DFT results

Q: What does r2SCAN give for S at infinite dilution in C1 N2 Ti8 in C2/m?
A: The dilute heat of solution of S is -2.85 eV, the dissolution energy of sulfur at saturation is 0.83 eV and the change in crystal volume on incorporating a single sulfur impurity is 12.0 Å³.

Q: What does HSE06 give for La2 O4 Se1 Si1 in Pbcm?
A: The magnetic moment per atom is 0.00 Bohr magnetons per atom.

Task: estimate the GW (G0W0@r2SCAN) result for Ag1 Ga1 Te3 Zn1 in Cm (start: r²SCAN).
Answer: theoretical bandgap 1.11 eV

Q: What does r2SCAN give for Mn1 Na4 O4 in P-1?
A: The D_calc is 2.96 g/cm³, the energy relative to competing phases is 17 meV/atom and the cohesive energy (E_coh) is 3.87 eV/atom.

Task: estimate the r2SCAN+rVV10 result for Cl1 F4 N1 O1 in I4cm.
Answer: magnetic moment per atom 0.00 Bohr magnetons per atom

Q: What does HSE06 give for cubic antiperovskite Ba3SbN in Pm-3m?
A: The theoretical Eg^dir is 0.53 eV and the theoretical SOC-corrected band gap is 0.50 eV.

Task: estimate the HSE06 result for calcite-type VBO3 in R-3c.
Answer: largest site-resolved magnetic moment 1.60 μB, volume magnetization μ0M 0.52 T and energy of the lowest non-ferromagnetic order relative to the ferromagnetic state 3 meV per magnetic atom
Measurements on it find a net moment of 0.362 μB/atom (from static magnetisation).

Q: What does r2SCAN give for Ni2GaAs in P21/c?
A: The magnetic moment per atom is 0.00 Bohr magnetons per atom.